TaVO₅ in Pmn2₁ by SCAN => reciprocal of the direction-averaged inverse hole effective mass 2.199 mₑ
w-BN in P63mc, +2% uniaxial strain along [1-100], other dimensions held by WC => computed bandgap 4.99 eV [experiment: unstrained BN (hexagonal, P63/mmc): band gap 6.4 eV (approximate)]
TiSi3C4 in Cm by PET-OMAD-S (machine-learned potential) (remark: without LO-TO splitting) => highest optical phonon frequency at Γ 1187 cm-1
TiRuO₄ in P4̄2₁m by PBE => lowest zone-centre optic mode frequency (negative when imaginary) 96.88 cm-1
TaNbVC₂ in R3m, uniaxial [0001] strain of +1.5% by PBE => volume 12.1 A^3/atom
SiO2 in P6222 by PBEsol+D3(BJ) => relative energy E_rel (reference: Ama2 structure) -1.29 meV/atom
1T-SnSe₂, strained +1.8% in shear between [11̄00] and [0001] by LDA => E_strain 0.300 meV/atom, shear stress 0.215 GPa
Ba₂HfPbO₆ in P4/mmm by HSE06@PBE => computed Eg^dir 2.182 eV
CsGaS₂-mC16, ε_biax = -2.4% in the (001) plane by PBE => longest Ga–neighbour distance in the first coordination sphere 2.324 Å, out-of-plane strain normal to (001) 1.348 %
NaAlGe in F4̄3m by r²SCAN => volume 21.1 A^3/atom [experiment: NaAlGe (P4/nmm): volume 21.46 Å³/atom (diffraction)]
MoWS2Se2 in P-6m2 by PBE+D3(BJ) => volume 18.5 A^3/atom
Gd₂AlGaO₆ in Cm by PBEsol => average distance from the Gd site to its first coordination shell 2.260 Å
ScAlN2 in P4/mmm, +1.6% biaxial strain in the (100) plane by PBEsol => lowest zone-centre optic mode frequency (negative when imaginary) 90.61 cm-1
CdI2-type FeCl₂, at the lattice parameters of FeBr₂ by r²SCAN+rVV10 => magnetization M 1.33 Bohr magnetons per atom [experiment: unstrained FeCl2 (R-3m): saturation moment per atom 1.467 μB (single crystal, in a saturating field, 4.2 K, saturation magnetisation above the metamagnetic transition)]
AlBN₂ in P3m1 by PBEsol => reciprocal of the direction-averaged inverse hole effective mass 0.836 mₑ
Mg2Cu4S3Se3 in P3m1 by PET-MAD-S 1.6 (machine-learned potential) => Voigt–Reuss–Hill shear modulus 17.73 GPa, VRH Young's modulus 48.87 GPa, stiffness matrix element C11 95.40 GPa, stiffness matrix element C12 53.79 GPa, stiffness matrix element C13 47.60 GPa, stiffness matrix element C33 111.9 GPa
KLiTaNbO₆ in R3 by HSE06 => computed bandgap 4.09 eV
RbBiO₂ in R3̄m by PBEsol => computed Eg^dir 1.541 eV
Hf2ZrS2Se4, sheet by optB86b-vdW (remark: doubtful) => average electron effective mass 0.42 mₑ
full-Heusler Co₂MnSb by PBEsol => bulk modulus K 179 GPa
PtZrTiS₆, nanosheet, both in-plane lattice constants changed by +3% by GFN1-xTB (tight binding) => E_strain 12.69 meV/atom, average in-plane stress (tensile positive) 1.776 N/m
Sb2CO5 in Imm2, at 4.5 GPa by PBE+D3(BJ) => unit-cell edge length a 3.386 Å, lattice parameter b 4.462 Å, unit cell dimension c 13.16 Å, crystal density 5.606 g/cc, average nearest-neighbor distance 1.717 Å, shortest bond length from C to its first coordination sphere 1.281 Å
GaCoO₃ in Pm3̄m, at the lattice parameters of InCoO₃ by PBEsol => average nearest-neighbor distance 2.004 Å, ⟨dNN⟩ (Ga site, 12-fold coordination) 2.617 Å
2H-CuGaO2 in P63/mmc, +1% biaxial strain in the (0001) plane by r²SCAN => E_strain 2.046 meV/atom, half-trace of the in-plane stress tensor (compression negative) 2.965 GPa